N12 gives CrTiSi3C5 (P3m1) (+1% biaxial strain in the (0001) plane) (remark: without LO-TO splitting) a highest Γ-point phonon frequency of 816 1/cm. LDA predicts that PbZn3S2Se2 (Pm) has a directionally averaged hole effective mass (harmonic mean) of 0.705 m_0. HSE06 gives monoclinic MoNb3 (C2/m, No. 12) a calculated E_gap of 0.0 eV. PET-MAD-S 1.6 (machine-learned potential) gives Mg2AsP7 (P1) (-1% biaxial strain in the (001) plane) a min. optical phonon freq. at Γ (imag. as negative) of 110.3 1/cm. r²SCAN gives Sc3Ni2Hg (P4/mmm) an average volume per atom of 17 Å³ per atom. r²SCAN predicts that orthorhombic B2FeMn (Amm2, No. 38) (+4.5% biaxial strain in the (001) plane, other dimensions held) has a mean NN distance of 2.015 Å, a minimum first-shell coordination distance d_min of Fe of 2.220 Å and a longest Fe bond length in the first coordination shell of 2.264 Å. PBEsol gives orthorhombic IrNbZn (Cmcm, No. 63) a density of states within about 0.2 eV of the Fermi energy of 0.496 states/eV per atom, a G_Hill of 75.03 GPa, a Young's modulus (Voigt–Reuss–Hill average) of 202.0 GPa, a Drude plasma energy ħω_p averaged over directions of 4.563 eV, a direction-averaged resistivity scaling figure of merit (ρ0λ) of 12.28 10⁻¹⁶ Ω m² and a ν_VRH of 0.346. LAK gives tetragonal AsBaGaRh2 (I4mm, No. 107) (-0.5% biaxial strain in the (100) plane) a calculated E_gap of 0.0 eV. PET-OMAD-S (machine-learned potential) predicts that triclinic Au5Sn (P-1, No. 2) has an average volume per atom of 18 Å³ per atom. Experimentally, Au5Sn (R32) has a volume of 17.88 Å³/atom (diffraction). PET-MAD-S 1.6 (machine-learned potential) predicts that trigonal BeSSe3Zn3 (P3m1, No. 156) has an average volume per atom of 21 Å³ per atom. PBEsol predicts that tetragonal Ba2S2Te2Zr (I4/mmm, No. 139) has a compression modulus of 50 GPa. PBEsol+SOC predicts that rock-salt barium oxide (Fm-3m, No. 225) (+1.6% uniaxial strain along [001]) has a calculated E_gap of 1.8 eV. Experimentally, unstrained BaO (NaCl structure, Fm-3m) has a band gap of 3.98 eV (2 K, direct, at X). PBEsol predicts that hexagonal CuPd (P-6m2, No. 187) has a density of states within about 0.2 eV of the Fermi energy of 0.490 states/eV per atom, a ⟨vF⟩ of 6.326 10⁵ m/s, a Drude plasma energy ħω_p averaged over directions of 6.648 eV, a Drude plasma frequency for light polarized in the basal plane of 7.042 eV, a Drude plasma energy ħω_p along the c axis of 5.780 eV and a direction-averaged resistivity scaling figure of merit (ρ0λ) of 7.860 10⁻¹⁶ Ω m². r²SCAN predicts that rhombohedral Ag2Cl6Zr (R-3, No. 148) has a static k value of 12. AM05+SOC predicts that tetragonal Cu2FeGeSe4 (I-42m, No. 121) has a density of states within about 0.4 eV of the Fermi energy of 0.412 states/eV per atom, a largest local magnetic moment (spin contribution) of 3.123 μB and a maximum magnitude of the site-projected orbital moment of 0.075 μB. PBEsol predicts that tetragonal K2MgSe4Sn (I-4, No. 82) has a formation energy per atom of -0.9 eV/atom. PBEsol predicts that CsRbLiSb (P21/m) has a G_Hill of 6.40 GPa, a Young's modulus (Voigt–Reuss–Hill average) of 16.55 GPa, a ν_VRH of 0.292, a longitudinal sound velocity vl (polycrystalline) of 2.451 km/s and a transverse sound velocity vt of the polycrystalline aggregate of 1.328 km/s. HSE06 gives cubic FeV4W3 (Im-3m, No. 229) (+5.4% shear strain between [110] and [001]) a density of states within about 0.2 eV of the Fermi energy of 0.364 states/eV per atom, a strain energy per atom of 9.941 meV/atom and a τ_shear of 5.054 GPa. rev-vdW-DF2 predicts that La3In2 (Immm) (remark: doubtful: it includes the strain energy of another functional's geometry) has a formation energy per atom of -0.4 eV/atom. OFR2 gives BaSr3Al8 (P3m1) a density of states within about 0.4 eV of the Fermi energy of 0.489 states/eV per atom. MACE-MPA-0 (machine-learned potential) predicts that trigonal Au9Nb2Sb (P-3m1, No. 164) (remark: doubtful: it relaxed to a cell whose proportions differ from the given one's by over 8%) has a min. optical phonon freq. at Γ (imag. as negative) of 12.16 1/cm. r²SCAN gives monoclinic GePt5 (C2/m, No. 12) a compression modulus of 220 GPa. r²SCAN predicts that tetragonal Al2PdSe4 (I-42m, No. 121) has a formation energy per atom of -0.7 eV/atom. PBEsol predicts that AgGa4AlTe8 (P-42m) has a c33 of 43.56 GPa, a c44 of 19.32 GPa, a ν_VRH of 0.281, a longitudinal sound velocity vl (polycrystalline) of 3.160 km/s, a transverse sound velocity vt of the polycrystalline aggregate of 1.745 km/s and a θD from elastic constants of 186.0 K.